Within r²SCAN+rVV10, SbSiSe₄ (C2/m) is found to have an atomic volume of 30.4 Å3/atom.

Within DFT (r2SCAN), Sr₆C (P-31m) is found to have a computed VBM–CBM gap of 0.00 eV.

MnSb₂Se₅ (P2₁/c) was studied in r²SCAN+rVV10 (remark: the magnetic order is undecided), where its max. atomic moment equals 3.69 μB, its net magnetization equals 0.19 T, its Fermi-level spin polarization magnitude equals 41 % and its energy gain of the FM state over the most stable alternative spin configuration equals 2 meV per magnetic atom.

Measurements on PbTiO3 (P4mm) find a density of 7.9 g/cm³ (single crystal). Within r²SCAN+rVV10, PbTiO₃ (R-3) is found to have a density ρ of 5.85 g/cm3, a formation energy ΔEcp relative to the most competing phases of 230 meV per atom and an energy of cohesion of 5.68 eV atom⁻¹.

V₂NiIn₅ (P4/mbm) was studied in DFT (r2SCAN), where its net magnetic moment μ equals 0.00 Bohr magnetons per atom.

Within DFT (r2SCAN), Y₂Ga₃Ge₄ (C2/m) (nonmagnetic calculation) is found to have an atomic volume of 20.2 Å3/atom.

Within DFT (r2SCAN), a (100)-oriented TiW₂Al surface (Fm-3m) is found to have an E_vac − EF of 4.14 eV.

Ni₄Bi₂S (P1) was studied in r²SCAN+rVV10, where its ΔHf equals -0.09 eV atom⁻¹.

Within r²SCAN+rVV10, FeSc₂TaS₆ (P-31m) is found to have a density ρ of 4.46 g/cm3, a formation energy ΔEcp relative to the most competing phases of 124 meV per atom and an energy of cohesion of 5.48 eV atom⁻¹.

Within DFT (r2SCAN), AuSn₅Ge (R-3m) is found to have a computed VBM–CBM gap of 0.00 eV.

Within DFT (r2SCAN), La2ScAlO6 (P21/c) is found to have a net magnetic moment μ of 0.00 Bohr magnetons per atom.

Within r²SCAN+rVV10, Cr₂InAs₃ (Pmn2₁) is found to have an atomic volume of 20.0 Å3/atom.

SnVO3F (P21) was studied in r²SCAN+rVV10, where its ΔHf equals -2.44 eV atom⁻¹.

Within r²SCAN+rVV10, Ga₂Te (C2/m) is found to have an atomic volume of 26.9 Å3/atom.

Within DFT (r2SCAN), ZnHfN₂ (I-42d) (nonmagnetic calculation) is found to have a computed VBM–CBM gap of 2.55 eV.

Within r²SCAN+U, AgHf₂VO₇ (P-3) (nonmagnetic calculation) is found to have an atomic volume of 14.1 Å3/atom.

Within r²SCAN+U, VOF (P4₁2₁2) is found to have a modulus of rigidity (G) of 72 GPa and an elastic modulus (E) of 189 GPa.

Within hybrid DFT (HSE06), TeF₂ (Pnn2) is found to have a computed VBM–CBM gap of 0.00 eV.

Sb₃Te₇ (R-3m) was studied in r²SCAN+rVV10, where its net magnetic moment μ equals 0.00 Bohr magnetons per atom.

Within DFT (r2SCAN), a (001)-oriented MnPdZn surface (P4/mmm) is found to have an E_vac − EF of 4.23 eV.

Measurements on AlAsO4 (P3121) find a volume of 13.66 Å³/atom (diffraction). AlAsO₄ (P3₁21) was studied in DFT (r2SCAN), where its atomic volume equals 13.7 Å3/atom.

Within DFT (r2SCAN), MgRu₂O₅ (C2/m) is found to have a ΔHf of -1.59 eV atom⁻¹.

ordered CaSn₀.₅Si₀.₅Te₃ (C2/m) was studied in DFT (r2SCAN), where its ΔHf equals -0.71 eV atom⁻¹.

Within DFT (r2SCAN), Ca2MoCu (P4/nmm) is found to have an atomic volume of 25.0 Å3/atom.